1. monoclinic Sc3InSTe5 [Cm]: r2SCAN calculated energy gap 0.46 eV
2. tetragonal intermetallic Ba2CdIn7 [P-4m2]: mBEEF electronic DOS in a window of about ±0.2 eV centered on the Fermi energy 0.337 states/eV per atom
3. Pt3Zn4 [R-3m]: PBEsol formation enthalpy -0.44 eV per atom
4. hexagonal intermetallic V3Al [P63/mmc]: HISS V/N 13.7 Å³ per atom
5. tetragonal Sc2GaAlN4 (scandium gallium aluminum nitride) [I-4], uniaxial [110] strain of +3%: evGW0@r2SCAN calculated energy gap 4.18 eV
6. monoclinic intermetallic V2Fe3Ni4 [C2/m]: PBEsol (remark: doubtful) lattice parameter along the a axis 8.051 angstrom, lattice parameter b 3.491 angstrom, cell length c 7.471 angstrom, calculated density 8.522 g/cm^3, average nearest-neighbor distance 2.449 angstrom, lattice parameter β (conventional cell) 110.7 degrees
7. tetragonal intermetallic Ru2NiRhAl2 [P4mm], at a pressure of 5 GPa: r2SCAN electronic DOS in a window of about ±0.4 eV centered on the Fermi energy 0.821 states/eV per atom
8. Ca2CdPBi [Cmc21]: MACE-MPA-0+D3(BJ) (machine-learned potential) formation enthalpy -0.80 eV per atom
9. monoclinic As2Se3 [C2/m]: rev-vdW-DF2 V/N 23.8 Å³ per atom; vs experimental value: volume 23.13 Å³/atom (diffraction)
10. orthorhombic CuGeO3, shear strain of +4.5% between the [001] and [100] directions: r2SCAN+D3(BJ) average nearest-neighbor distance 1.792 angstrom, shortest bond length from Cu to its first coordination sphere 1.931 angstrom, distance from Cu to its farthest first-shell neighbor 1.942 angstrom
11. rhombohedral HfInS2 (hafnium indium sulfide) [R-3m]: HSE06 electronic DOS in a window of about ±0.2 eV centered on the Fermi energy 0.289 states/eV per atom, mean carrier speed at the Fermi energy 8.086 10⁵ m/s
12. orthorhombic intermetallic BaNiSn2 [Cmcm]: LDA V/N 24.6 Å³ per atom